Computed values

Calculations on β-gallium nitride ((001) plane strained biaxially by +2.4%) with CHGNet 0.3.0 (machine-learned potential) yield a strain-induced change in total energy of 6.513 meV atom⁻¹ and a mean in-plane stress σ∥ (positive = tensile) of 3.397 GPa.
With GGA-PBEsol, we obtain for orthorhombic VTiSi4 (Amm2) ((010)-plane biaxial strain: +2.4%, cell clamped out of plane) a DOS within ~0.2 eV of EF of 0.534 states/eV per atom, a strain-induced change in total energy of 15.49 meV atom⁻¹ and a mean in-plane stress σ∥ (positive = tensile) of 7.468 GPa.
With r2SCAN meta-GGA, we obtain for PdTi austenite a unit-cell edge length a of 3.158 angstrom, a ρ of 8.132 g cm⁻³, an average nearest-neighbor distance ⟨dNN⟩ of 2.735 angstrom and a minimum Pd–neighbor distance d_min of 2.735 angstrom. Experimentally, it has a = 3.18 Å (diffraction).
With DFT-LDA, we obtain for monoclinic TiTaS2Se2 (C2/m) ((100) plane strained biaxially by +1.5%) a DOS within ~0.2 eV of EF of 0.448 states/eV per atom.
With vdW-DF-C09, we obtain for Au2HgSnSe4 (I-42m) a formation enthalpy of 0.04 eV atom⁻¹.
Calculations on pyrite-type palladium disulfide (Pa-3) with SCAN (remark: doubtful: it includes the strain energy of another functional's geometry) yield a formation enthalpy of -0.29 eV atom⁻¹. As measured, PdS2 (Pbca) has a formation enthalpy of -78.211 kJ/mol (298 K).
With PET-OMat-S (machine-learned potential), we obtain for tetragonal Sn2CdMgP4 (I-4) (remark: without LO-TO splitting) a highest-frequency Γ mode without LO–TO splitting of 349 cm-1.
Calculations on rhombohedral B5P3As2 (R3m) (+1.5% strain applied along the [0001] axis) with PET-OMAD-S (machine-learned potential) yield a strain-induced change in total energy of 2.912 meV atom⁻¹ and a σ_uniaxial (tensile > 0) of 4.854 GPa.
Calculations on orthorhombic CdCsF2I (Pmmm) ((001) plane strained biaxially by +0.5%) with PET-OMat-S (machine-learned potential) yield a strain-induced change in total energy of 0.257 meV atom⁻¹ and a mean in-plane stress σ∥ (positive = tensile) of 0.290 GPa.
Calculations on SnSiO4 (F-43m) with GW (G₀W₀@PBE) yield a calculated bandgap energy of 5.87 eV.
With DFT-LDA, we obtain for monoclinic VTaS5 (Pm) (at 3 GPa) an average volume per atom of 18.1 A^3/atom.
Calculations on tetragonal Sn5InY2 (I4/mmm) with MACE-MPA-0 (machine-learned potential) yield an average volume per atom of 26.1 A^3/atom.
With GGA-PBEsol, we obtain for KCs3BrICl2 (P4/mmm) (+1.5% shear strain between [001] and [100]) an average nearest-neighbor distance ⟨dNN⟩ of 3.480 angstrom, a shortest bond length from Cl to its first coordination sphere of 3.480 angstrom and a longest Cl bond length in the first coordination shell of 3.584 angstrom.
With GGA-PBEsol, we obtain for tetragonal RuTiSr2O6 (I4/m) ((001)-plane biaxial strain: +1.6%, cell clamped out of plane) (remark: doubtful: the run may have ended in a false, metastable or unconverged electronic or spin state) a magnetic moment per atom of 0.00 μB/atom.
With PBE+D3(BJ), we obtain for trigonal SnGa2CdO6 (P-3m1) ((0001) plane strained biaxially by -1%) an average volume per atom of 12.5 A^3/atom.
With GGA-PBE, we obtain for tetragonal Ga2Ti2LaSb (P4mm) (at 2 GPa) an average volume per atom of 21.8 A^3/atom.
Calculations on a freestanding sheet of BiSbSe2Te with GGA-PBEsol yield a conduction band minimum below the vacuum level of 4.77 eV.
Calculations on a freestanding sheet of molybdenum disulfide (MoS2) with HSE06 hybrid DFT yield a calculated bandgap energy of 2.37 eV.
Calculations on monoclinic ordered Hf0.5Zr0.5S2 (P21/c) with HSE06@PBE yield a calculated bandgap energy of 1.36 eV.
Calculations on rhombohedral In2Sc2YN5 (R3m) with r2SCAN meta-GGA yield a hole effective mass mh* harmonically averaged over directions of 0.432 mₑ.
Calculations on monoclinic In5AlNAs5 (Pm) with r2SCAN meta-GGA yield an avg. NN distance at the N site (4 neighbors) of 2.253 angstrom.
Calculations on tetragonal ordered Cd0.5Zn0.5Te (P-4m2) with PBE0 yield a calculated smallest direct gap of 2.384 eV.
Calculations on orthorhombic AuKS5 (Ibam) ([010]–[001] shear strain: +1.2%) with GGA-PBEsol (remark: doubtful: the differences between the cells may be largely numerical noise or rounding) yield a hole effective mass mh* harmonically averaged over directions of 1.654 mₑ.
Calculations on hexagonal aluminum phosphide (AlP) (P63mc) (lattice fixed to that of AlAs) with HSE06@PBE yield a calculated bandgap energy of 2.73 eV. As measured, unstrained AlP (F-43m) has a band gap of 2.45 eV (300 K).